At the LDA level, orthorhombic Ti3W2VN6 (space group Amm2, orthorhombic) shows an average DOS within approximately ±0.4 eV of the Fermi level of 0.410 states/eV per atom. According to LDA, monoclinic SnSi5 (space group C2/m, monoclinic) has a lattice parameter along the a axis of 20.42 Å, a b of 3.933 Å, a unit-cell parameter c of 6.499 Å, a crystal density of 3.297 g/cm3, a mean nearest-neighbour (NN) spacing of 2.369 Å and an angle between the a and c axes of the conventional cell of 90.21 degrees. According to MACE-MPA-0 (machine-learned potential), hexagonal CaBe3O4 (space group P-62c, hexagonal) has a formation energy per atom of -2.9 eV/atom. At the PBE level, trigonal Cd2SeTe (space group P3m1, trigonal) (remark: without LO-TO splitting) shows a highest phonon wavenumber at q = 0 (without LO–TO splitting) of 164 cm^-1. At the revPBE level, monoclinic SnSiO4 (space group P2_1, monoclinic) (remark: doubtful) shows a harmonic average of the effective mass of holes over crystal directions of 5.715 mₑ. At the PBE level, wurtzite indium(III) phosphide (external pressure of 1 GPa) shows a lowest zone-center optical phonon frequency (negative if imaginary) of 53.03 cm^-1. According to PBE, cubic MnFeCr4S8 (space group F-43m, cubic) (under uniaxial strain of -3% in the [110] direction) (remark: not the ground state) has a largest single-site spin moment (m_max) of 4.155 μ_B. At the PBEsol level, orthorhombic SnPbGe2 (space group Pmn2_1, orthorhombic) shows a theoretical bandgap energy of 0.0 eV. According to MACE-MPA-0 (machine-learned potential), orthorhombic CoPdSi2 (space group Pmn2_1, orthorhombic) has a K0 of 172 GPa. At the PBEsol level, monoclinic Li2TaNbO6 (space group C2, monoclinic) (under uniaxial strain of +3.6% in the [010] direction) shows a longest Li bond length in the first coordination shell of 2.050 Å and an avg. transverse strain εT of -0.290 %. According to rev-vdW-DF2, trigonal GeAs2CTe5 (space group P3m1, trigonal) (remark: doubtful) has an average DOS within approximately ±0.2 eV of the Fermi level of 0.161 states/eV per atom. At the r2SCAN level, rhombohedral KBiTe2 (space group R-3m, rhombohedral) (remark: without LO-TO splitting) shows a highest phonon wavenumber at q = 0 (without LO–TO splitting) of 130 cm^-1. At the PBE+U level, rhombohedral Rb2Mn3ZrF12 (space group R-3m, rhombohedral) shows a formation energy per atom of -3.3 eV/atom. According to PBE, IrCuAl6 (space group P-6m2) (at 1.5 GPa) has an average volume per atom of 15 Å^3/atom. According to PET-OMAD-S+D3(BJ) (machine-learned potential), BaPbZr2O6 (space group Amm2) has an average volume per atom of 14 Å^3/atom. According to PBE, monoclinic ZrWGe4 (space group P2, monoclinic) (+1% (001) biaxial strain) has an average volume per atom of 17 Å^3/atom. At the HSE06@PBE level, GeH2 (space group P43212) (+3.38% shear strain between [100] and [001]) shows a theoretical Eg (direct) of 1.986 eV. According to MACE-MPA-0 (machine-learned potential), wurtzite gallium(III) nitride (remark: without LO-TO splitting) has a highest phonon wavenumber at q = 0 (without LO–TO splitting) of 652 cm^-1. As measured, it has a highest zone-centre phonon of 692 cm⁻¹ (300 K, inelastic x-ray scattering). At the PBEsol level, orthorhombic SnWO5 (space group Pmc2_1, orthorhombic) (under uniaxial strain of +1% in the [001] direction) shows a harmonic average of the effective mass of holes over crystal directions of 4.523 mₑ, an energy relative to the unstrained structure of 0.181 meV/atom and a σ (uniaxial, tension positive) of 0.311 GPa. At the PW91 level, ThCr2Si2-type BaRh2As2 (space group I4/mmm, tetragonal) shows an average DOS within approximately ±0.2 eV of the Fermi level of 0.740 states/eV per atom. At the r2SCAN level, rhombohedral Cs4Mn3HgF12 (space group R-3m, rhombohedral) shows a theoretical E_CBM − E_VBM over the mesh k-points only (may exceed the true Eg, taken as 0 if below 0.1 eV) of 1.08 eV. According to rSCAN, trigonal Ge3Si (space group P3m1, trigonal) (remark: without LO-TO splitting) has a highest phonon wavenumber at q = 0 (without LO–TO splitting) of 401 cm^-1. At the PBEsol level, orthorhombic NiCu (space group Cmmm, orthorhombic) shows an average volume per atom of 11 Å^3/atom. At the PBE level, rhombohedral Ta5NbN6 (space group R3, rhombohedral) (external pressure of 9 GPa) shows an average DOS within approximately ±0.4 eV of the Fermi level of 0.243 states/eV per atom.